Computed values

Calculations on CoPd<sub>2</sub>PtTe<sub>6</sub> (R-3) (at p = 1.5 GPa) with HSE06 yield a theoretical E<sub>g</sub> of 0.0 eV.
Calculations on GaBiO (R-3m) with MVS yield a theoretical E<sub>g</sub> of 0.0 eV.
Calculations on ZnAlSbSe (R3m) (in the unit cell of CdAlSbSe) with Hartree-Fock yield a theoretical E<sub>g</sub> of 6.3 eV.
With GLLB-SC, we obtain for Cs<sub>2</sub>Rb<sub>2</sub>HgSb<sub>2</sub> (R-3m) (biaxially strained by +1% in the (0001) plane) a theoretical E<sub>g</sub> of 2.4 eV.
Calculations on La<sub>2</sub>Nb<sub>2</sub>C<sub>3</sub> (C2/m) with vdW-DF2 yield a theoretical E<sub>g</sub> of 0.0 eV.
With optPBE-vdW, we obtain for Sr<sub>4</sub>CaZn (P4/mmm) a theoretical E<sub>g</sub> of 0.0 eV.
With HSE12s, we obtain for half-Heusler ErNiSb (F-43m) (+2% biaxial strain in the (110) plane, other dimensions held) a theoretical E<sub>g</sub> of 0.0 eV.
As measured, unstrained ZrO2 (phase not stated) has a band gap of 5.8 eV. With r²SCANh, we obtain for ZrO<sub>2</sub> (Pca2<sub>1</sub>) (biaxially strained by +3% in the (010) plane) a theoretical E<sub>g</sub> of 5.3 eV.
Calculations on C34H20F4O2 (P-1) with HISS yield a theoretical E<sub>g</sub> of 1.8 eV.
Calculations on Ag<sub>3</sub>TlGa<sub>2</sub>Se<sub>6</sub> (C2/m) with vdW-DF yield a theoretical E<sub>g</sub> of 0.0 eV.
With HSE06, we obtain for ordered In<sub>0.5</sub>Al<sub>0.5</sub>Te (Cm) (uniaxial [100] strain of +3%, laterally clamped) a theoretical E<sub>g</sub> of 1.1 eV.
With HSE12, we obtain for Hf<sub>5</sub>C<sub>4</sub>O (R-3m) a theoretical E<sub>g</sub> of 0.0 eV.
Calculations on BaAgCuPb2 (P4/nmm) with HSE06 yield a theoretical E<sub>g</sub> of 0.0 eV.
With PBEsol, we obtain for Cs<sub>2</sub>NaScCl<sub>6</sub> double perovskite (Fm-3m) (biaxially strained by +2% in the (001) plane) a theoretical E<sub>g</sub> of 3.9 eV.
Calculations on ordered Zr<sub>0.75</sub>Ti<sub>0.25</sub>CoGe (Pm) (uniaxial [100] strain of +2.4%, laterally clamped) with LDA yield a theoretical E<sub>g</sub> of 0.0 eV.
Calculations on TaSi<sub>2</sub>C<sub>3</sub> (P3m1) (at p = 6 GPa) with LDA yield a theoretical E<sub>g</sub> of 0.0 eV.
With HSE06, we obtain for LiCaBN<sub>2</sub> (I-4m2) a theoretical E<sub>g</sub> of 3.5 eV.
Calculations on ordered In<sub>0.5</sub>Ga<sub>0.5</sub>S<sub>0.5</sub>Se<sub>0.5</sub> (R3m) (biaxially strained by +0.8% in the (0001) plane) with GW (G0W0 from r²SCAN) yield a theoretical E<sub>g</sub> of 1.6 eV.
Calculations on C<sub>10</sub>Br<sub>8</sub>N<sub>2</sub> (P2<sub>1</sub>/c) with HSE06+D3(BJ) yield a theoretical E<sub>g</sub> of 3.4 eV.
Experimentally, RbH (Fm-3m) has a band gap of 4.91 eV (powder, optical transmission). With HSE06@PBE, we obtain for NaCl-type RbH a theoretical E<sub>g</sub> of 3.9 eV.
Measurements on MgSiO3 (enstatite, Pbca) find a band gap of 8.8 eV (300 K, normal-incidence specular reflectance). With HSE06, we obtain for MgSiO3 post-perovskite (Cmcm) a theoretical E<sub>g</sub> of 7.1 eV.
Calculations on Zr<sub>3</sub>PtPdNiCd<sub>3</sub> (P-62m) with TM yield a theoretical E<sub>g</sub> of 0.0 eV.
Calculations on MnRu<sub>2</sub>PdCo<sub>2</sub> (P4mm) (in the unit cell of MnFe<sub>2</sub>PdCo<sub>2</sub>) with HSEsol yield a theoretical E<sub>g</sub> of 0.0 eV.
Calculations on Pd4In (Imma) with HSE03 yield a theoretical E<sub>g</sub> of 0.0 eV.
With N12-SX, we obtain for In<sub>2</sub>Al<sub>4</sub>P<sub>5</sub>Sb (P3m1) (biaxially strained by +1.5% in the (10-10) plane, cell otherwise fixed) a theoretical E<sub>g</sub> of 1.0 eV.
Calculations on TiMoTaO<sub>6</sub> (P-31c) with HSE06 yield a theoretical E<sub>g</sub> of 1.6 eV.
Calculations on CdHgSe2 (P-4m2) with HSE06 yield a theoretical E<sub>g</sub> of 0.7 eV.
With HSE06, we obtain for ordered Zn<sub>0.5</sub>Cd<sub>0.5</sub>Sn<sub>2</sub>O<sub>3</sub> (Pm) a theoretical E<sub>g</sub> of 1.0 eV.
Calculations on Ti<sub>5</sub>Ru<sub>3</sub> (P4/mmm) (biaxially strained by +0.8% in the (100) plane) with optB88-vdW yield a theoretical E<sub>g</sub> of 0.0 eV.
With r²SCAN+SOC, we obtain for Al2B2P3Sb (P3m1) a theoretical E<sub>g</sub> of 0.0 eV.
With r²SCANh, we obtain for Al7PBi2Sb4 (R3m) a theoretical E<sub>g</sub> of 0.6 eV.
With PBE0-1/3, we obtain for Li<sub>12</sub>As<sub>2</sub>BiP (Imm2) a theoretical E<sub>g</sub> of 1.9 eV.